r²SCAN gives Mg2S3SeZn2 in P1, #1 (Cm order with 58% unlike pairs) a volume of 21.9 Å³/atom. GLLB-SC predicts that a two-dimensional (2D) nanosheet of indium(II) sulfide has a hole mass (harmonic mean over directions) of 0.618 m_e. LDA gives infinite-layer CaCoO2 in P4/mmm, #123 a density of states within about 0.2 eV of the Fermi level of 0.775 states/eV per atom, a mean Fermi velocity of 2.778 10⁵ m/s, a spin polarisation near the Fermi level of -74.12 % and a largest spin moment on one atom of 1.673 μB. r²SCAN+rVV10 predicts that Janus SnSSe in P3m1 has a volume of 24.7 Å³/atom. PET-OMat-S (machine-learned potential) predicts that Fe3Pd in P-6m2 (remark: without LO-TO splitting) has a top optical phonon of 278 cm-1. PBEsol gives alpha-molybdenum digermanide a lattice constant a of 6.322 Å, a lattice constant b of 3.435 Å, a lattice constant c of 8.550 Å, a density of 8.630 g/cm³, a mean distance to the nearest neighbour of 2.577 Å and a shortest distance from Mo to its first shell of neighbours of 2.562 Å. When it is measured, a = 6.343, b = 3.451, c = 8.582 Å (diffraction, on the paper's own axes). When MoGe2 (β, MoSi2 type, I4/mmm) is measured, the density is 8.91 g/cm³ (calculated from X-ray cell). PBE predicts that AlB5P6 in Cm has a shortest distance from P to its first shell of neighbours of 1.952 Å and a longest distance from P to its first shell of neighbours of 2.257 Å. r²SCAN predicts that In2GaAlO6 in Cm (-3.6% biaxial strain in the (100) plane, other dimensions held) has a calculated smallest direct gap of 2.759 eV. PBE predicts that Bi3Sb3Te4Se2 in P3m1 (remark: doubtful: it includes the strain energy of another functional's geometry) has an energy of formation of -0.14 eV/atom. PBE gives AlGaHgS4 in P2, #3 a calculated band gap of 2.02 eV. r²SCAN gives RuAl in R-3m a volume of 13.9 Å³/atom. When RuAl (Pm-3m) is measured, the volume is 13.39 Å³/atom (diffraction). PET-OMAD-S (machine-learned potential) predicts that a two-dimensional (2D) nanosheet of BrPZn2 (remark: without LO-TO splitting) has a top optical phonon of 362 cm-1. r²SCAN gives HfTaNb2N4 in P2/m a density of states within about 0.2 eV of the Fermi level of 0.381 states/eV per atom. PBE predicts that Cd2MgS5Zn2 in R3m, #160 (at 6 GPa) has a lattice constant a of 3.889 Å, a lattice constant c of 48.42 Å, a density of 4.243 g/cm³, a mean distance to the nearest neighbour of 2.357 Å, a shortest distance from S to its first shell of neighbours of 2.290 Å and a longest distance from S to its first shell of neighbours of 2.481 Å. PBE gives Al4Fe3Sn6 in P63/mmc, #194 a net moment of 0.00 μB/atom. PBEsol predicts that potassium fluoride in Fm-3m, #225 has a volume of 18.6 Å³/atom. In experiments on it, the volume is 19.11 Å³/atom (diffraction). LDA predicts that rock-salt silver monochloride (-1.5% uniaxial strain along [110]) (remark: doubtful) has a hole mass (harmonic mean over directions) of 0.636 m_e. PBE+D3(BJ) predicts that lithium aluminum disulfide in R3m, #160 (on the lattice of LiAlSe2) has a lowest optical phonon at the zone centre (negative if imaginary) of 100.0 cm⁻¹. PBEsol predicts that ordered ZrGe0.75Sn0.25 in P3m1, #156 (-1.2% biaxial strain in the (0001) plane) has a density of states within about 0.2 eV of the Fermi level of 0.612 states/eV per atom, an energy relative to the unstrained cell of 1.412 meV/atom and a mean in-plane stress, positive in tension of -0.928 GPa. PBE gives AgAlTi2 in P4/mmm, #123 an energy of formation of -0.19 eV/atom. PBEsol predicts that L12 ScAl3 in Pm-3m has a density of states within about 0.2 eV of the Fermi level of 0.314 states/eV per atom. PBE predicts that ordered In0.5Ga1.5O3 in R3, #146 (+2.4% uniaxial strain along [0001]) has a volume of 10.9 Å³/atom. PBEsol predicts that cubic cadmium difluoride (-4.5% uniaxial strain along [110], other dimensions held) has a mean distance to the nearest neighbour of 2.280 Å, a shortest distance from F to its first shell of neighbours of 2.280 Å and a longest distance from F to its first shell of neighbours of 2.324 Å. MACE-MPA-0 (machine-learned potential) gives GePt3Si in Cmcm, #63 (-3% biaxial strain in the (001) plane) an energy relative to the unstrained cell of 18.68 meV/atom and a mean in-plane stress, positive in tension of -5.999 GPa.